Simulation summary

Cs₂PtCl₂Br₂ (Pmm2) (-3% biaxial strain in the (001) plane, other dimensions held) was studied in HISS, where its lowest zone-center optical phonon frequency (negative if imaginary) equals 52.38 1/cm.
Within r2SCAN, Ca₅B₃O₉F (Cm) (+1.5% uniaxial strain along [010]) (remark: without LO-TO splitting) is found to have a highest optical phonon frequency at Γ of 1338 1/cm.
Cu₂AgC₃N₃S₃ (Cm) was studied in PBEsol, where its E_f equals 0.20 eV per atom.
Within PBEsol, TiSn₃O₈ (Immm) is found to have a maximum zone-centre vibrational frequency of the computational cell of 744.0 1/cm and a mixing energy relative to SnO₂ and TiO₂ in the P42/mnm structure of 25.59 meV atom⁻¹.
Within PBEsol, β-cristobalite silicon dioxide (I4̄2d) (+1.2% shear strain between [110] and [001]) is found to have a computed Eg (direct) of 5.774 eV. Experiment gives unstrained SiO2 (P42/mnm) an optical gap of 8.75 eV (single crystal, 290 K, optical absorption threshold).
Na₂AgAsS₄ (I4̄) was studied in rev-vdW-DF2, where its directionally averaged hole effective mass (harmonic mean) equals 1.754 m0.
Sr₂Tl₃GaP₄ (Cm) was studied in PET-MAD-S 1.6 (machine-learned potential), where its E_f equals -0.56 eV per atom.
Cd₂ZnSSe₂ (Imm2) was studied in PBEsol, where its lowest zone-center optical phonon frequency (negative if imaginary) equals 41.57 1/cm.
Within HSE06, LaAl₂C₂ (P3̄m1) is found to have an average DOS within approximately ±0.2 eV of the Fermi level of 0.205 states/eV per atom, a shear modulus (VRH average) of 122.4 GPa, a VRH Young's modulus of 286.9 GPa, an elastic tensor component C11 of 290.5 GPa, an elastic tensor component C12 of 54.11 GPa and an elastic tensor component C13 of 82.39 GPa.
NbNiSi (I4/mmm) (on the lattice of ZrNiSi) was studied in PBEsol, where its average DOS within approximately ±0.2 eV of the Fermi level equals 0.762 states/eV per atom, its direction-averaged ωp equals 3.209 eV, its ωp (basal plane) equals 2.893 eV, its Drude plasma frequency for light polarized along c equals 3.762 eV, its ρ × λ (directional average) equals 14.11 10⁻¹⁶ Ω m² and its basal-plane resistivity scaling figure of merit (ρ0λ) equals 17.18 10⁻¹⁶ Ω m².
Within r2SCAN, LaAlSe2 (Pm) is found to have a volume of 25.0 Å³ per atom.
In₂AlN₂P (P3m1) was studied in optB88-vdW, where its average DOS within approximately ±0.4 eV of the Fermi level equals 0.063 states/eV per atom.